Calculations on Li2YLuS4 [I-4m2, No. 119] with TPSSh yield a calculated E_gap of 2.6 eV. Measurements on bulk TaGe2 (C40, P6222) find a band gap of 0 eV (a metal, no gap). With PBEsol, we obtain for the (0001) surface of TaGe2 [P6222] (9.0 Å film) a calculated E_gap of 0.0 eV. With HSEsol, we obtain for the (100) facet of BiInO3 (bismuth indate) [Pna2_1, No. 33] (slab thickness = 8.9 Å) a calculated E_gap of 3.5 eV. Calculations on the (010) surface of VCr2 [Cmcm] (12.2 Å film) with LDA yield a calculated E_gap of 0.0 eV. With HSEsol, we obtain for the (11-20) surface of VB3 [R-3m] (7.3 Å film) a calculated E_gap of 0.0 eV. With HSE06, we obtain for the Co2Ni3Al2 (100) surface [C2/m, No. 12] (slab thickness = 11.2 Å) a calculated E_gap of 0.0 eV. When bulk ScAs (Fm-3m) is measured, the band gap is 0 eV (metallic, no gap). With HSE06, we obtain for the (001) surface of rock-salt ScAs [Fm-3m] (10.8 Å film) a calculated E_gap of 0.0 eV. With HSE06, we obtain for the ZrTiN (100) surface [Pmmn, No. 59] (slab thickness = 9.5 Å) a calculated E_gap of 0.0 eV.